{"formula": "monoclinic KSbSe2", "sg": "P2/c", "xc": "GGA-PBE", "lattice constant a [Å]": 6.683, "b [Å]": 6.630, "c-axis lattice parameter [Å]": 13.54, "theoretical density [g cm⁻³]": 3.823, "nearest-neighbor distance averaged over all atoms [Å]": 2.774, "conventional unit-cell parameter β [degrees]": 112.5}
{"formula": "Cd4SSe3", "sg": "R3m", "xc": "GGA-PBEsol", "lattice constant a [Å]": 4.259, "c-axis lattice parameter [Å]": 41.77}
{"formula": "Sr2FeO3Cl", "sg": "P4/nmm", "xc": "GGA-PBEsol", "remark": "not the ground state", "lattice constant a [Å]": 3.873, "c-axis lattice parameter [Å]": 14.27, "theoretical density [g cm⁻³]": 4.879, "nearest-neighbor distance averaged over all atoms [Å]": 2.239, "shortest interatomic distance [Å]": 1.901, "lab value": "a = 3.92, c = 14.297 Å"}
{"formula": "trigonal barium carbide Ba3C", "sg": "P-31m", "xc": "GGA-PBE", "lattice constant a [Å]": 7.746, "c-axis lattice parameter [Å]": 7.319}
{"formula": "Sb2S3", "case": "Sn replacing Sb (3-fold site) in a sheet, substitution level 1/12", "xc": "GGA-PBEsol", "lattice constant a [Å]": 3.767, "b [Å]": 13.88, "thickness between the outermost atoms [Å]": 6.579, "average nearest-neighbor distance at the 3-coordinate dopant site [Å]": 2.538, "ΔA_atom/A_atom [%]": -0.247}
{"formula": "trigonal Mg4STe3", "sg": "P3m1", "case": "Se replacing Te (site 3 of 3), substitution level 1/12", "xc": "GGA-PBE", "lattice constant a [Å]": 4.446, "c-axis lattice parameter [Å]": 14.43, "average nearest-neighbor distance at the 4-coordinate dopant site [Å]": 2.617, "relative change in volume per atom [%]": -1.598}
{"formula": "tetragonal Fe-Co-Ni compound Fe2CoNi", "sg": "P4/mmm", "xc": "GGA-PBE", "lattice constant a [Å]": 2.915, "c-axis lattice parameter [Å]": 5.462, "theoretical density [g cm⁻³]": 8.207, "nearest-neighbor distance averaged over all atoms [Å]": 2.471, "shortest interatomic distance [Å]": 2.471}
{"formula": "bcc W", "xc": "GGA-PBE", "lattice constant a [Å]": 3.183, "theoretical density [g cm⁻³]": 18.93, "nearest-neighbor distance averaged over all atoms [Å]": 2.757, "mean W–neighbor distance (8 nearest neighbors) [Å]": 2.757, "lab value": "a = 3.16 Å (powder, Debye-Scherrer X-ray diffraction), density = 19.3 g/cm³ (bcc, wire)"}
{"formula": "orthorhombic W-Al compound W3Al5", "sg": "Pmmm", "case": "Cd replacing Al (site 3 of 4), Cd doping level: 20%", "xc": "r²SCAN", "lattice constant a [Å]": 3.529, "b [Å]": 4.184, "c-axis lattice parameter [Å]": 8.578, "average nearest-neighbor distance at the 12-coordinate dopant site [Å]": 2.890, "relative change in volume per atom [%]": 5.363}
{"formula": "Cs2AgSbCl6", "sg": "I4/mmm", "case": "S substituting for Cl, 1 in 18", "xc": "GGA-PBEsol", "lattice constant a [Å]": 7.449, "c-axis lattice parameter [Å]": 10.44, "average nearest-neighbor distance at the 2-coordinate dopant site [Å]": 2.423, "relative change in volume per atom [%]": -1.802}
{"formula": "NaFeO2", "sg": "P41212", "case": "Ni substituting for Fe, 1 in 8", "xc": "r²SCAN", "lattice constant a [Å]": 5.518, "c-axis lattice parameter [Å]": 7.162, "average nearest-neighbor distance at the 4-coordinate dopant site [Å]": 1.844, "relative change in volume per atom [%]": -0.625}
{"formula": "trigonal NbSnS2Se2", "sg": "P3m1", "case": "Ta replacing Nb, substitution level 1/4", "xc": "rev-vdW-DF2", "lattice constant a [Å]": 3.598, "c-axis lattice parameter [Å]": 12.20, "average nearest-neighbor distance at the 6-coordinate dopant site [Å]": 2.566, "relative change in volume per atom [%]": 0.154}
{"formula": "hexagonal hafnium molybdenum nitride HfMoN2", "sg": "P-6m2", "case": "C replacing N, substitution level 1/18", "xc": "GGA-PBEsol", "lattice constant a [Å]": 2.929, "c-axis lattice parameter [Å]": 5.777, "average nearest-neighbor distance at the 6-coordinate dopant site [Å]": 2.227, "relative change in volume per atom [%]": 0.229}
{"formula": "orthorhombic hafnium zirconium titanium oxide HfZrTi2O8", "sg": "Imm2", "case": "Ta replacing Ti (site 1 of 2), substitution level 1/6", "xc": "GGA-PBE", "lattice constant a [Å]": 6.745, "b [Å]": 6.785, "c-axis lattice parameter [Å]": 6.258, "average nearest-neighbor distance at the 6-coordinate dopant site [Å]": 2.007, "relative change in volume per atom [%]": 1.255}
{"formula": "rhombohedral titanium aluminum carbide TiAlC2", "sg": "R-3m", "case": "B replacing C, substitution level 1/14", "xc": "GGA-PBE", "lattice constant a [Å]": 3.090, "c-axis lattice parameter [Å]": 14.71, "average nearest-neighbor distance at the 6-coordinate dopant site [Å]": 2.286, "relative change in volume per atom [%]": 1.162}
{"formula": "RuRh2Co2", "sg": "I4/mmm", "xc": "GGA-PBEsol", "lattice constant a [Å]": 2.636, "c-axis lattice parameter [Å]": 17.79, "theoretical density [g cm⁻³]": 11.41, "nearest-neighbor distance averaged over all atoms [Å]": 2.530, "shortest interatomic distance [Å]": 2.407}
{"formula": "trigonal Si3C", "sg": "P3m1", "case": "N replacing C, substitution level 1/9", "xc": "GGA-PBE", "lattice constant a [Å]": 3.421, "c-axis lattice parameter [Å]": 5.878, "average nearest-neighbor distance at the 4-coordinate dopant site [Å]": 2.047, "relative change in volume per atom [%]": 0.270}
{"formula": "Al2B3P5", "sg": "Cm", "case": "Hg substituting for B (site 3 of 3), 1 in 9", "xc": "GGA-PBEsol", "lattice constant a [Å]": 11.87, "b [Å]": 3.450, "c-axis lattice parameter [Å]": 8.633, "average nearest-neighbor distance at the 4-coordinate dopant site [Å]": 2.434, "relative change in volume per atom [%]": 4.636}
{"formula": "trigonal hafnium niobium aluminum carbide HfNb3Al2C2", "sg": "P3m1", "case": "Ga replacing Al (next to 6 Al, 3 Hf and 3 Nb), Ga doping level: 12.5%", "xc": "GGA-PBE", "lattice constant a [Å]": 3.153, "c-axis lattice parameter [Å]": 14.03, "average nearest-neighbor distance at the 12-coordinate dopant site [Å]": 3.040, "relative change in volume per atom [%]": 0.002}
{"formula": "monoclinic Ga2Al2SbAs3", "sg": "C2", "case": "Si replacing Al (next to 4 As), substitution level 1/12", "xc": "GGA-PBEsol", "lattice constant a [Å]": 8.172, "b [Å]": 11.59, "c-axis lattice parameter [Å]": 4.101, "average nearest-neighbor distance at the 4-coordinate dopant site [Å]": 2.452, "relative change in volume per atom [%]": 0.160}
{"formula": "R-phase BiFeO3", "case": "Sn replacing Bi, substitution level 1/6", "xc": "GGA-PBEsol", "lattice constant a [Å]": 5.504, "c-axis lattice parameter [Å]": 13.73, "average nearest-neighbor distance at the 6-coordinate dopant site [Å]": 2.142, "relative change in volume per atom [%]": -0.817}
{"formula": "tetragonal manganese zinc telluride MnZnTe2", "sg": "P-4m2", "xc": "GGA-PBEsol", "lattice constant a [Å]": 4.271, "c-axis lattice parameter [Å]": 6.184}
{"formula": "alpha-GeSe", "sg": "Pnma", "xc": "r2SCAN+rVV10", "lattice constant a [Å]": 11.00, "b [Å]": 3.801, "c-axis lattice parameter [Å]": 4.549, "lab value": "a = 4.44, b = 3.86, c = 10.81 Å (orthorhombic layered, on the paper's own axes)"}
{"formula": "hexagonal RbAlGeO4", "sg": "P6_3", "xc": "GGA-PBE", "lattice constant a [Å]": 5.413, "c-axis lattice parameter [Å]": 9.182, "theoretical density [g cm⁻³]": 3.550, "nearest-neighbor distance averaged over all atoms [Å]": 1.950, "mean Rb–neighbor distance (9 nearest neighbors) [Å]": 3.108}